How well do first-principles methods describe KScO2 (R-3m)?

### Density
| source | value | notes |
|---|---|---|
| measured | 3.46 g/cm³ | α-NaFeO2 type, powder |
| hybrid DFT (HSE06) | 3.52 g/cm³ | calculated |
| DFT (PBEsol) | 3.568 g/cm³ | calculated |
| DFT (r2SCAN) | 3.53 g/cm³ | calculated |
| DFT (LDA) | 3.704 g/cm³ | calculated |
| DFT (PBE) | 3.44 g/cm³ | calculated |
| r²SCAN+rVV10 | 3.57 g/cm³ | calculated |

### Lattice constant a
| source | value | notes |
|---|---|---|
| measured | 3.22 Å | α-NaFeO2 type, powder |
| DFT (LDA) | 3.169 Å | calculated |
| DFT (PBEsol) | 3.206 Å | calculated |
| DFT (PBE) | 3.24 Å | calculated |

### Lattice constant c
| source | value | notes |
|---|---|---|
| measured | 18.3 Å | powder, X-ray diffraction |
| DFT (LDA) | 17.94 Å | calculated |
| DFT (PBEsol) | 18.2 Å | calculated |
| DFT (PBE) | 18.43 Å | calculated |